| compound | symmetry | experiment | functional | average volume per atom [Å3/atom] |
|---|---|---|---|---|
| TmAu₂ intermetallic | I4/mmm | volume 19.69 Å³/atom (diffraction) | GGA-PBE | 20.5 |